When FeMnSi4 (space group P4/mmm) is calculated with LAK, the magnetic moment is 0.16 μB/atom. We ran BEEF-vdW on A15 PdV3 and found that its volume is 14.0 Å³/atom. In experiments on it, the volume is 14.07 Å³/atom (diffraction). When zinc-blende GaN (+1% (110) biaxial strain) is calculated with HSE06, the calculated smallest direct gap is 2.830 eV. Measurements on unstrained GaN (zinc blende, F-43m) find a band gap of 3.28 eV (direct). When Zn3Co6Si2Ge (space group Cmmm) (+1% (001) biaxial strain) is calculated with r²SCAN (remark: without LO-TO splitting), the highest zone-center phonon is 369 cm-1. When MoNiCu (space group P-6m2) is calculated with RPA@r²SCAN (remark: doubtful: it includes the strain energy of another functional's geometry), the formation energy is 0.06 eV/atom. When BiSr2SbO6 (space group R-3) is calculated with vdW-DF, the lowest optical phonon at the zone centre (negative if imaginary) is 81.93 cm⁻¹. When CuBC4N4 (space group P-43m) (-4.5% uniaxial deformation along [001]) is calculated with HSEsol, the calculated band gap is 4.79 eV. When ZrNbWPd (space group Immm) (+1% uniaxial strain along [010]) is calculated with PBEsol (remark: without LO-TO splitting), the highest zone-center phonon is 247 cm-1. When CaAuCsTe2 (space group Cmme) is calculated with MACE-MPA-0 (machine-learned potential), the formation energy is -1.04 eV/atom. We ran HSE06 on BeCsBrCl2 (space group Cc) and found that its calculated band gap is 6.42 eV. When Co2Ca2Ge2C (space group C2/m) is calculated with r²SCAN, the mean distance from the Co site to its first shell of neighbours is 1.732 Å. We ran r²SCAN+SOC on AlRuBiLaO6 (space group R3) and found that its density of states within about 0.4 eV of the Fermi level is 0.299 states/eV per atom, its largest spin moment on one atom is 0.737 μB and its largest orbital moment on one atom, in size is 0.119 μB.